r²SCAN+rVV10 predicts that ThCaSrTe4 (space group P2/m) has a ΔE vs. competing phases of 44 meV per atom.
r²SCAN+DMFT at 600 K with a fixed double counting gives V2ReMn (space group Fm-3m) (double counting: fixed, bands: r2scan, kelvin: 600) a relative DMFT spectral weight of the magnetic ions at the poorer gap edge (taken as 0 for no gap or a gap set by a wide band) of 0.00 %.
r²SCAN+rVV10 predicts that SbO5P (space group C2/c) has a V/N of 12.3 Å³/atom. Experiment gives it a volume of 12.35 Å³/atom (diffraction).
r2SCAN predicts that Sr4ON2 (space group P4122) has a density of 4.25 g/cm3, a ΔE vs. competing phases of 70 meV per atom, a cohesive energy of 4.07 eV per atom and a DOS at the Fermi level of 0.02 per eV per atom.
r²SCAN+U predicts that VZn3O5 (space group P21) has a calculated band-gap energy of 0.80 eV.
r2SCAN gives TaRhZn (space group P63/mmc) a magnetization M of 0.00 μB/atom.
r2SCAN gives Ca3ScAlSb4 (space group Cc) a V/N of 29.4 Å³/atom.
HSE06 gives Zr3Hf4GeO16 (space group P-4m2) a magnetization M of 0.00 μB/atom.
r2SCAN predicts that strontium peroxide (SrO2) (space group C2/c) has a density of 4.53 g/cm3, a ΔE vs. competing phases of -104 meV per atom and a cohesive energy of 4.59 eV per atom. Experimentally, SrO2 (tetragonal, I4/mmm) has a density of 4.78 g/cm³ (298 K).
r2SCAN predicts that Pd2VTiSi2 (space group Pmn21) has a V/N of 14.4 Å³/atom.
r2SCAN gives Mo2FeBe2 (space group P4/mbm) a largest site-resolved magnetic moment of 2.62 μB, a magnetic polarization J of 0.00 T, a spin polarization ratio at the Fermi energy (absolute value) of 0.00 % and an energy change from FM to the most stable non-FM ordering of -22 meV per magnetic atom.
r²SCAN+rVV10 gives Ni3EuN3 (space group R-3) (remark: the magnetic order is undecided) a largest site-resolved magnetic moment of 6.88 μB, a magnetic polarization J of 0.47 T, a spin polarization ratio at the Fermi energy (absolute value) of 35 % and an energy change from FM to the most stable non-FM ordering of 0.0 meV per magnetic atom.
HSE06 with spin-orbit coupling predicts that ThHgTe2 (space group Fm-3m) has a calculated band-gap energy of 0.45 eV.
r2SCAN gives Cu3Nb2Hf2 (space group P6/mmm) (spin-restricted) a V/N of 16.1 Å³/atom.
r²SCAN+rVV10 gives YSe2F (space group Imma) a V/N of 22.9 Å³/atom.
PBEsol gives AlMn2 (space group Fd-3m) a ΔE_f of -0.05 eV per atom.